DFT results

SrMg2Al in P4/mmm was studied in DFT-PBEsol, where its volume equals 26.4 Å³/atom.
Within PET-OMAD-S (machine-learned potential), Bi8Se3S in P3m1 (+2.4% uniaxial strain along [0001]) is found to have a volume of 29.9 Å³/atom.
Within GFN1-xTB (tight binding), Ga2O3 (gallium oxide) in R-3 (under uniaxial strain of +2.4% in the [0001] direction) is found to have a volume of 10.9 Å³/atom. In the lab, unstrained Ga2O3 (C2/m) shows a volume of 10.44 Å³/atom (273 K, diffraction).
Within SevenNet-l3i5 (machine-learned potential), ZrSi3O8 in C2/m is found to have a volume of 9.2 Å³/atom.
Within DFT-PBE, Ge3Si7 in Cm (+1.2% uniaxial strain along [100]) is found to have a volume of 21.6 Å³/atom.
Within rigid-ion Morse (force field), tetragonal germanium dioxide (under uniaxial strain of +1.6% in the [100] direction) is found to have a volume of 9.5 Å³/atom. Experiment gives unstrained GeO2 (P42/mnm) a volume of 9.21 Å³/atom (diffraction).
Within GFN1-xTB (tight binding), GaAlP2 in R3m is found to have a volume of 21.9 Å³/atom.
Within rigid-ion Morse (force field), ZrO2 in P42/nmc (at 1.5 GPa) (remark: doubtful) is found to have a volume of 11.0 Å³/atom. Experiment gives ZrO2 (P42/nmc) at ambient pressure a volume of 11.13 Å³/atom (diffraction).
Within DFT-PBEsol, TlScS2 in P63/mmc ((0001) biaxial strain, ε = +2%) is found to have a volume of 22.8 Å³/atom.
Within DFT-PBEsol, TaRePb2Si2 in C2/m is found to have a volume of 17.7 Å³/atom.
GeZrO4 in Pmn21 was studied in DFT-PBEsol, where its volume equals 11.1 Å³/atom. Experiment gives GeZrO4 (I41/a) a volume of 10.41 Å³/atom (diffraction).
hexagonal Ni2In (under 2.5 GPa) was studied in optB88-vdW, where its volume equals 14.0 Å³/atom. In the lab, Ni2In (P63/mmc) at ambient pressure shows a volume of 13.56 Å³/atom (diffraction).
Within DFT (LDA), GeSi3 in P3m1 is found to have a volume of 20.3 Å³/atom.
Within vdW-DF-cx, Ta4WTiC6 in C2/m ((100) biaxial strain, ε = -1.2%) is found to have a volume of 10.6 Å³/atom.
Within DFT (r2SCAN), Ba2SbTaO6 in P4/mmm is found to have a volume of 15.1 Å³/atom.
Within DFT-PBE, PtNiSi2 in Pmn21 ((100) biaxial strain, ε = -0.8%) is found to have a volume of 13.8 Å³/atom.